Q: What does HSE06 give for the (010) surface of MgCdZnTe3 (space group Cm, no. 8) (slab thickness = 4.5 Å)?
A: The theoretical electronic band gap is 3.2 eV.

Task: estimate the optB86b-vdW result for the (111) surface of Ca2Rh (space group Fm-3m, no. 225) (slab thickness = 11.8 Å) (remark: doubtful: it includes the strain energy of another functional's geometry).
Answer: E_surf 0.7 J m-2

Task: estimate the HSE03 result for GeAs2Te4 (space group R-3m, no. 166).
Answer: theoretical maximum gap around the Fermi energy 0.385 eV and theoretical E_gap (HOMO-LUMO) 0.385 eV

Task: estimate the MS-B86bl result for a neutral scandium-on-germanium antisite defect in Sc4InGeC2 (space group P-6m2, no. 187) (32-atom simulation cell, with respect to the elemental phases) (remark: doubtful: it includes the strain energy of another functional's geometry).
Answer: defect formation energy 1.9 eV

Q: What does r2SCAN+D3(BJ) give for YTaN2O (space group Pmc21, no. 26)?
A: The theoretical electronic band gap is 2.9 eV.
Measurements on YTaN2O (alloy, Pnma) find a band gap of 2.1 eV (diffuse reflectance).

Task: estimate the PBEsol result for Ta5Mo3 (space group C2/m).
Answer: average DOS within approximately ±0.4 eV of the Fermi level 0.791 states/eV per atom

Task: estimate the mBEEF result for the (110) surface of Sc2HfIn (space group P4/mmm, no. 123) (slab thickness = 4.6 Å) (remark: doubtful: it includes the strain energy of another functional's geometry).
Answer: E_surf 1.1 J m-2

Q: What does r2SCAN give for Ra2Sn (space group Fm-3m)?
A: The lattice parameter along the a axis is 8.656 angstrom, the density is 5.846 g/cm^3, the mean nearest-neighbour (NN) spacing is 3.748 angstrom and the shortest interatomic distance is 3.748 angstrom.

Q: What does r2SCAN give for Zr5Sn3Si (space group P63/mcm, no. 193)?
A: The lattice parameter along the a axis is 8.676 angstrom and the c lattice constant is 5.877 angstrom.

Task: estimate the r2SCAN result for a gold-for-nickel substitution (next to 12 Ni) in Fe3Ni13 (space group P-6m2, no. 187) (sublattice concentration 1/39).
Answer: average DOS within approximately ±0.4 eV of the Fermi level 0.768 states/eV per atom, spin polarisation near the Fermi level -62.56 %, cell spin magnetic moment 53.43 Bohr magnetons and highest spin moment of any atom 3.117 Bohr magnetons

Q: What does r2SCAN give for a germanium-for-silicon substitution (5-fold site) in ThOsSi3 (space group I4mm, no. 107) (6.67% Ge-doped)?
A: The average DOS within approximately ±0.4 eV of the Fermi level is 0.335 states/eV per atom.

Task: estimate the r2SCAN result for B substituting for Ge (site 4 of 4) in Sn5Ge7 (space group P-4m2) (1 in 14).
Answer: energy of substitution 1.0 eV

Task: estimate the PBEsol result for Nb5BSi3 (space group P63/mcm, no. 193).
Answer: average DOS within approximately ±0.4 eV of the Fermi level 0.453 states/eV per atom

Task: estimate the HSE06 result for Ti5V3N2 (space group I4/mmm).
Answer: ΔE_f -0.7 eV per atom

Task: estimate the r2SCAN+rVV10 result for γ2-Mn5Al8 (space group R3m) (remark: doubtful: it includes the strain energy of another functional's geometry).
Answer: ΔE_f -0.2 eV per atom
Experiment gives Mn5Al8 (R3m) a formation enthalpy of -40.8 kcal/mol (298 K).

Q: What does r2SCAN+D3(BJ) give for a neutral Te-on-Se antisite (site 2 of 3) in In2Ga2Se3Te (space group Cm) (48-atom cell)?
A: The mean radial displacement of the defect's first coordination shell (positive outward) is 0.077 angstrom and the max. displacement of host atoms is 0.084 angstrom.